Computed values

We ran HSE06 on CdInAsS in R3m, No. 160 (ε_[0001] = +0.75%, uniaxial) and found that its lattice constant a is 4.245 Å, its lattice constant c is 20.91 Å, its density is 5.104 g/cm³, its mean distance to the nearest neighbour is 2.576 Å, its shortest distance from As to its first shell of neighbours is 2.603 Å and its longest distance from As to its first shell of neighbours is 2.639 Å.

When trigonal BaSi2 in P-3m1 is calculated with r²SCAN, the lattice constant a is 4.057 Å, the lattice constant c is 5.378 Å, the density is 4.190 g/cm³, the mean distance to the nearest neighbour is 2.733 Å and the mean distance from Si to its 3 nearest neighbours is 2.443 Å. When BaSi2 (P-3m1) is measured, a = 4.047, c = 5.33 Å (diffraction) and the density is 4.26 g/cm³ (high-pressure form, EuGe2 type).

We ran HSE06+D3 on AlS in P63/mmc, No. 194 and found that its lattice constant a is 3.548 Å, its lattice constant c is 16.20 Å, its density is 2.220 g/cm³, its mean distance to the nearest neighbour is 2.302 Å, its shortest distance from S to its first shell of neighbours is 2.302 Å and its longest distance from S to its first shell of neighbours is 2.302 Å.

We ran r²SCAN on LiN3 in C2/m and found that its lattice constant a is 5.541 Å, its lattice constant b is 3.295 Å, its lattice constant c is 4.849 Å, its density is 1.901 g/cm³, its mean distance to the nearest neighbour is 1.423 Å and its mean distance from Li to its 6 nearest neighbours is 2.237 Å. Experiment gives it a = 5.627, b = 3.319, c = 4.979 Å (on the paper's own axes) and a density of 1.83 g/cm³ (298 K).

When Rb2BaThSe4 in P2/m, No. 10 is calculated with r²SCAN, the lattice constant a is 8.007 Å, the lattice constant b is 4.521 Å, the lattice constant c is 8.351 Å, the density is 4.949 g/cm³, the mean distance to the nearest neighbour is 3.117 Å and the β of the conventional cell is 108.1 °.

We ran r²SCAN on Mg3Cd3Se2Te4 in P3m1 (+0.5% biaxial strain in the (0001) plane) and found that its lattice constant a is 4.515 Å, its lattice constant c is 21.88 Å, its density is 4.638 g/cm³, its mean distance to the nearest neighbour is 2.720 Å, its shortest distance from Te to its first shell of neighbours is 2.780 Å and its longest distance from Te to its first shell of neighbours is 2.842 Å.

We ran r2SCAN+D3(BJ) on As4S3 in R-3m, No. 166 (at 1.5 GPa) and found that its lattice constant a is 3.617 Å, its lattice constant c is 37.47 Å, its density is 4.644 g/cm³, its mean distance to the nearest neighbour is 2.507 Å and its mean distance from the S site to its first shell of neighbours is 2.571 Å. Measurements on As4S3 (dimorphite, Pnma) at ambient pressure find a density of 3.58 g/cm³.

When Cu2MoBr6 in R-3, No. 148 (+2.4% (0001) biaxial strain) is calculated with r2SCAN+D3(BJ), the lattice constant a is 6.725 Å, the lattice constant c is 18.33 Å, the density is 4.874 g/cm³, the mean distance to the nearest neighbour is 2.381 Å, the shortest distance from Mo to its first shell of neighbours is 2.576 Å and the longest distance from Mo to its first shell of neighbours is 2.576 Å.

We ran r²SCAN on BaTeS2 in P4mm, No. 99 and found that its lattice constant a is 5.192 Å, its lattice constant c is 4.239 Å, its density is 4.781 g/cm³, its mean distance to the nearest neighbour is 2.822 Å and its mean distance from S to its 2 nearest neighbours is 2.657 Å.

We ran r²SCAN on TiTa2Nb3 in P4/mmm, No. 123 (ε_[110] = -3%, uniaxial) and found that its lattice constant a is 3.281 Å, its lattice constant c is 9.915 Å, its density is 10.72 g/cm³, its mean distance to the nearest neighbour is 2.793 Å, its shortest distance from Nb to its first shell of neighbours is 2.783 Å and its longest distance from Nb to its first shell of neighbours is 2.907 Å.

We ran r²SCAN on Ca2PdNiZn in Imm2, No. 44 and found that its lattice constant a is 4.183 Å, its lattice constant b is 8.742 Å, its lattice constant c is 5.494 Å, its density is 5.136 g/cm³, its mean distance to the nearest neighbour is 2.684 Å and its shortest distance from Pd to its first shell of neighbours is 2.602 Å.

We ran HSE06 on Y2InGaN4 in Amm2, No. 38 and found that its lattice constant a is 3.564 Å, its lattice constant b is 7.137 Å, its lattice constant c is 9.855 Å, its density is 5.543 g/cm³ and its mean distance to the nearest neighbour is 2.098 Å.

We ran r²SCAN on AlBPSb in P3m1 and found that its lattice constant a is 3.767 Å, its lattice constant c is 6.356 Å, its density is 4.050 g/cm³, its mean distance to the nearest neighbour is 2.163 Å, its shortest distance from B to its first shell of neighbours is 1.996 Å and its longest distance from B to its first shell of neighbours is 1.996 Å.

We ran r²SCAN on ZnSe in R3m, No. 160 and found that its lattice constant a is 4.003 Å, its lattice constant c is 39.34 Å, its density is 5.270 g/cm³ and its mean distance to the nearest neighbour is 2.453 Å. Experimentally, ZnSe (stilleite, cubic, F-43m) has a density of 5.263 g/cm³ (298 K, X-ray cell volume).

When N3SO2F in Cc, No. 9 (at 1.5 GPa) is calculated with r2SCAN+D3(BJ), the lattice constant a is 6.708 Å, the lattice constant b is 12.97 Å, the lattice constant c is 4.813 Å, the density is 2.337 g/cm³, the mean distance to the nearest neighbour is 1.326 Å and the shortest distance from O to its first shell of neighbours is 1.413 Å. In experiments on N3SO2F (Cc), a = 7.002, b = 13.512, c = 5.017 Å (150 K, X-ray diffraction, on the paper's own axes).

When Au2AsPO8 in C2, No. 5 is calculated with r²SCAN (remark: doubtful: two programs disagree under PBEsol), the lattice constant a is 7.864 Å, the lattice constant b is 5.788 Å and the mean distance to the nearest neighbour is 1.682 Å.